First-principles data

- TaFeB (P-62m): PBEsol atomic volume 10.7 Å3/atom
- CoNi3Si8 (Cmmm): GFN1-xTB (tight binding) atomic volume 14.5 Å3/atom
- Fe3Co2Ni7 (Amm2), +1% strain applied along the [001] axis: MACE-MPA-0 (machine-learned potential) atomic volume 11.2 Å3/atom
- cubic perovskite strontium tin oxide, at 16 GPa: rigid-ion Morse (force field) atomic volume 12.4 Å3/atom [observed: SrSnO3 (Pnma) at ambient pressure: volume 13.13 Å³/atom (diffraction)]
- Fe3P2O10 (C2/m): MACE-MPA-0 (machine-learned potential) atomic volume 11.9 Å3/atom
- Sc2AlN3 (Immm), biaxially strained by -1.5% in the (001) plane: r2SCAN atomic volume 10.2 Å3/atom
- BaTl2 (P6/mmm): PBEsol (remark: doubtful: it relaxed to a cell whose proportions differ from the given one's by over 8%) atomic volume 32.9 Å3/atom
- MgAgCu (Imma), +1% uniaxial strain along [010]: PBEsol atomic volume 16.4 Å3/atom
- ordered AlP0.5As0.5 (R3m): PBE atomic volume 22.1 Å3/atom
- cotunnite hafnium(IV) oxide (Pnma), biaxially strained by -1.5% in the (100) plane: PBE atomic volume 9.8 Å3/atom [observed: unstrained HfO2 (P21/c): volume 11.53 Å³/atom (diffraction)]
- osmium diselenide (OsSe2) (Pa-3), biaxially strained by -1.2% in the (001) plane: MACE-MPA-0 (machine-learned potential) atomic volume 17.6 Å3/atom [observed: unstrained OsSe2 (Pa-3): volume 17.52 Å³/atom (diffraction)]
- hydrophilite (calcium dichloride): PET-OMat-S+D3(BJ) (machine-learned potential) atomic volume 28.0 Å3/atom [observed: volume 28.09 Å³/atom (diffraction)]